Within PET-OMAD-S (machine-learned potential), rhombohedral Hg$_{7}$ZnSe$_{3}$Te$_{5}$ (R3m) (+2.25% (0001) biaxial strain) is found to have a cell volume per atom of 32.4 A^3/atom.

Within GGA-PBEsol, tetragonal zirconia (at a pressure of 2.5 GPa) is found to have a cell volume per atom of 10.9 A^3/atom. Experimentally, ZrO2 (P42/nmc) at ambient pressure has a volume of 11.13 Å³/atom (diffraction).

rhombohedral Sc$_{4}$YN$_{5}$ (R-3m) was studied in r²SCAN, where its E$_{form}$ equals -2.14 eV/atom.

TiMoAlC (P-6m2) was studied in GGA-PBE (remark: doubtful: it includes the strain energy of another functional's geometry), where its E$_{form}$ equals -0.53 eV/atom.